First-principles data

Q: What does GFN1-xTB (tight binding) give for GaAl6P4As3 (R3m) (+1% biaxial strain in the (11-20) plane)?
A: The average volume per atom is 21.9 Å³/atom.

Task: estimate the BEEF-vdW result for intermetallic SrCaPt<sub>3</sub>Zn (R3m, no. 160) (-1.5% axial strain in the [1-100] direction).
Answer: average volume per atom 19.9 Å³/atom

Q: What does DFT (PBEsol) give for AsGa<sub>3</sub>InSb<sub>3</sub> (P3m1, no. 156)?
A: The average volume per atom is 28.5 Å³/atom.

Task: estimate the DFT (PBEsol) result for Hf2Pt2GaSb (I-42d).
Answer: average volume per atom 20.1 Å³/atom

Q: What does MS0 give for intermetallic LiPdAl<sub>2</sub> (Fm-3m, no. 225)?
A: The average volume per atom is 13.8 Å³/atom.
In experiments on LiPdAl2 (Fm-3m), the volume is 13.81 Å³/atom (diffraction).

Task: estimate the PET-OMat-S (machine-learned potential) result for FeBi2 (I4/mcm).
Answer: average volume per atom 23.7 Å³/atom

Task: estimate the DFT (PBEsol) result for CdBe<sub>6</sub>S<sub>7</sub> (cadmium beryllium sulfide) (R3m, no. 160).
Answer: average volume per atom 15.4 Å³/atom

Task: estimate the DFT (LDA) result for Br<sub>2</sub>Cl<sub>4</sub>Cs<sub>2</sub>Si (I4/mmm, no. 139).
Answer: average volume per atom 27.8 Å³/atom

Task: estimate the PET-OMat-S (machine-learned potential) result for intermetallic TaFePtPd (I-4m2, no. 119) ((001) plane strained biaxially by +2%).
Answer: average volume per atom 15.1 Å³/atom

Task: estimate the DFT (r2SCAN) result for AgCuHgS<sub>4</sub>Sn (I-4, no. 82).
Answer: average volume per atom 22.9 Å³/atom

Q: What does r2SCAN+D3(BJ)-ATM give for Ga<sub>4</sub>InP<sub>3</sub>Sb<sub>2</sub> (R3m, no. 160) ((0001) plane strained biaxially by +3%)?
A: The average volume per atom is 25.5 Å³/atom.

Task: estimate the DFT (r2SCAN) result for intermetallic Sr<sub>2</sub>Ni<sub>3</sub> (Immm, no. 71).
Answer: average volume per atom 20.3 Å³/atom